{"compound": "SrS", "space_group": "P63/mmc", "method": "vdW-DF-cx", "cell volume per atom [Å3/atom]": 27.5, "experiment": "SrS (Fm-3m): volume 27.14 Å³/atom (diffraction)"}
{"compound": "Hf2ZrS2Te4", "space_group": "C2/m", "method": "r²SCAN+D3(BJ)", "cell volume per atom [Å3/atom]": 28.6}
{"compound": "RhCuTe4", "space_group": "P2/m", "method": "r²SCAN", "cell volume per atom [Å3/atom]": 25.8}
{"compound": "cubic perovskite SrFeO3", "space_group": "Pm-3m", "system": "+1.5% uniaxial strain along [001]", "method": "TM", "cell volume per atom [Å3/atom]": 11.2}
{"compound": "TiNbAu", "space_group": "P4/nmm", "method": "MACE-MPA-0 (machine-learned potential)", "cell volume per atom [Å3/atom]": 17.5}
{"compound": "Na3H2At", "space_group": "I4/mmm", "system": "(001) plane strained biaxially by -1%", "method": "PBEsol", "cell volume per atom [Å3/atom]": 20.4}
{"compound": "Si4Se7S", "space_group": "P3m1", "method": "rVV10", "cell volume per atom [Å3/atom]": 21.9}
{"compound": "Sc3GaN", "space_group": "Pm-3m", "method": "PET-OMat-S (machine-learned potential)", "cell volume per atom [Å3/atom]": 16.9}
{"compound": "Rb4SSe", "space_group": "P4/mmm", "system": "(001) plane strained biaxially by +0.5%", "method": "WC", "cell volume per atom [Å3/atom]": 40.2}
{"compound": "Sr2Mn2OTe2F2", "space_group": "I4/mmm", "method": "r²SCAN+rVV10", "cell volume per atom [Å3/atom]": 19.8}
{"compound": "scheelite-type ZrSiO4", "method": "SCAN+rVV10", "cell volume per atom [Å3/atom]": 9.8, "experiment": "volume 10.09 Å³/atom (diffraction)"}
{"compound": "Pb5SSeTe3", "space_group": "R3m", "method": "r²SCAN", "cell volume per atom [Å3/atom]": 41.8}
{"compound": "ScNbCo4", "space_group": "F-43m", "system": "(110) plane strained biaxially by +1%", "method": "PET-OMat-S (machine-learned potential)", "cell volume per atom [Å3/atom]": 13.1}
{"compound": "2H-YCuO2", "space_group": "P6_3/mmc", "system": "(0001) plane strained biaxially by -1%", "method": "r²SCAN", "cell volume per atom [Å3/atom]": 15.1}
{"compound": "GaAlNP", "space_group": "P3m1", "system": "+1.5% uniaxial strain along [0001]", "method": "HSE06", "cell volume per atom [Å3/atom]": 15.6}
{"compound": "orthorhombic WSnO4", "system": "(100) plane strained biaxially by +1.5%", "method": "PET-OMAD-S (machine-learned potential)", "cell volume per atom [Å3/atom]": 13.9, "experiment": "unstrained WSnO4 (Pnna): volume 13.65 Å³/atom (diffraction)"}
{"compound": "Tl2ZnF4", "space_group": "I4/mmm", "method": "r²SCAN", "cell volume per atom [Å3/atom]": 16.7}
{"compound": "HfIr2Ga", "space_group": "I4/mmm", "system": "(001) plane strained biaxially by -2.4%", "method": "HSE06", "cell volume per atom [Å3/atom]": 15.2}
{"compound": "HfZrTiS6", "space_group": "Cm", "method": "r²SCAN+D3(BJ)", "cell volume per atom [Å3/atom]": 21.4}
{"compound": "LiN3", "space_group": "C2/m", "method": "optPBE-vdW", "cell volume per atom [Å3/atom]": 11.0}
{"compound": "CaIr2Ge2", "space_group": "I4/mmm", "method": "r²SCAN", "cell volume per atom [Å3/atom]": 17.9}
{"compound": "CaRh2GaSi", "space_group": "I4mm", "method": "HISS+SOC", "cell volume per atom [Å3/atom]": 17.2}
{"compound": "L12 TiAl3", "system": "-0.5% [110] uniaxial strain", "method": "PET-OMAD-S (machine-learned potential)", "cell volume per atom [Å3/atom]": 15.3}
{"compound": "YGaN2", "space_group": "P-4m2", "system": "-0.5% [100] uniaxial strain", "method": "r²SCAN", "cell volume per atom [Å3/atom]": 14.6}